{"formula": "Hf2O", "sg": "No. 164", "xc": "SevenNet-l3i5 (machine-learned potential)", "cell volume per atom [Å3/atom]": 15.1}
{"formula": "Na2FeC5N6H4O3", "sg": "No. 58", "case": "-2% isotropic strain within the (001) plane", "xc": "r2SCAN meta-GGA", "remark": "without LO-TO splitting", "highest optical phonon frequency at Γ [cm-1]": 3793, "experimental value": "unstrained Na2FeC5N6H4O3 (Pnnm): highest zone-centre phonon 3630 cm⁻¹ (FTIR)"}
{"formula": "G-phase MnAl12", "case": "+0.75% isotropic strain within the (001) plane", "xc": "r2SCAN meta-GGA", "N(E) within ~0.4 eV of E_F [states/eV per atom]": 0.273, "strain-induced change in total energy [meV per atom]": 1.192, "mean biaxial stress (tension positive) [GPa]": 1.551}
{"formula": "La3LuSc2O9", "sg": "P3m1", "case": "-2% biaxial strain in the (0001) plane", "xc": "B3PW91", "calculated smallest direct gap [eV]": 4.859}
{"formula": "B2CSe", "sg": "I-42d", "xc": "HSE06 hybrid DFT", "calculated smallest direct gap [eV]": 1.587, "orientationally averaged effective hole mass (harmonic average) [m_0]": 0.331}
{"formula": "TaNbRuCo3", "sg": "No. 160", "case": "+1.6% isotropic strain within the (11-20) plane", "xc": "DFT (PBEsol)", "cell volume per atom [Å3/atom]": 13.2}
{"formula": "Co3Pt2", "sg": "No. 164", "case": "-1.5% isotropic strain within the (0001) plane", "xc": "rSCAN", "magnetic moment per atom [μ_B/atom]": 1.13}
{"formula": "C6Br4O6Ru2", "sg": "No. 12", "case": "[100], [010] shear strain component = +3.6%", "xc": "r²SCAN+rVV10", "remark": "doubtful", "orientationally averaged effective hole mass (harmonic average) [m_0]": 5.176}
{"formula": "Ca2Ag4Zn3Ga", "sg": "P-4m2", "xc": "TASK", "calculated band gap [eV]": 0.00}
{"formula": "Li2PtH6", "sg": "Fm-3m", "case": "-1% uniaxial strain along [110]", "xc": "HSE06 hybrid DFT", "ρ [g/cm³]": 4.861, "nearest-neighbor distance averaged over all atoms [Å]": 1.785, "minimum first-shell distance around H [Å]": 1.629, "longest center-to-vertex distance in the H coordination polyhedron [Å]": 1.629, "mean strain normal to the load axis [%]": 0.173}
{"formula": "ZrCo5", "sg": "No. 216", "case": "uniaxially strained by -2.4% along [111]", "xc": "HSE06 hybrid DFT", "N(E) within ~0.2 eV of E_F [states/eV per atom]": 0.402, "spin polarization near the Fermi level [%]": -11.28, "highest spin magnetic moment among all atomic sites [μ_B]": 1.884}
{"formula": "Al2PN", "sg": "No. 38", "xc": "r2SCAN meta-GGA", "median optical transition energy [eV]": 5.046}
{"formula": "Na2NiSnO4", "sg": "No. 10", "case": "magnetic configuration: parallel", "xc": "r2SCAN meta-GGA", "highest spin magnetic moment among all atomic sites [μ_B]": 1.649}
{"formula": "CdSnMg2O4", "sg": "Pmm2", "xc": "MACE-MPA-0 (machine-learned potential)", "ΔE_f [eV/atom]": -1.74}
{"formula": "CdGa4P4S", "sg": "No. 160", "case": "+1.5% isotropic strain within the (10-10) plane", "xc": "HSE06 hybrid DFT", "calculated smallest direct gap [eV]": 2.142, "strain-induced change in total energy [meV per atom]": 4.491, "mean biaxial stress (tension positive) [GPa]": 2.200}
{"formula": "B8 aluminium arsenide", "case": "+2% isotropic strain within the (0001) plane", "xc": "AM05", "calculated band gap [eV]": 0.00, "experimental value": "unstrained AlAs (F-43m): band gap 2.2 eV (298 K)"}